Calculated properties

Fe9Pt2Pd (P4/mmm) / BLYP / theoretical energy gap: 0.0 eV
cubic boron phosphide / GW (G₀W₀@PBE) / theoretical energy gap: 1.9 eV; vs observed: band gap 2.0 eV (300 K)
chalcopyrite copper aluminum ditelluride, uniaxial ε_[110] = +2.4%, ε_⊥ = 0 / DFT-PBE / theoretical energy gap: 0.9 eV; vs observed: unstrained CuAlTe2 (I-42d): band gap 2.06 eV (approximate)
ordered Sn0.75Si0.25C (P-43m, No. 215), +2.4% (001) biaxial strain, out-of-plane dimension fixed / DFT-HSE06 / theoretical energy gap: 2.1 eV
ordered CsPbCl1.5Br1.5 (Pmmm, No. 47), ε_[010] = +1.6%, uniaxial / DFT (LDA) / theoretical energy gap: 1.4 eV; vs observed: unstrained CsPbCl1.5Br1.5 (alloy, Pnma): band gap 2.72 eV
YInAl2O6 (P-3m1, No. 164) / DFT-r2SCAN / theoretical energy gap: 3.3 eV
Sr2PdO3 (Immm), -1.5% biaxial strain in the (100) plane / HSE06@PBE / theoretical energy gap: 2.0 eV
ordered Sc0.5In0.25Al0.25N (Cmmm, No. 65), ε_[100] = -1%, uniaxial / DFT-PBEsol / theoretical energy gap: 0.9 eV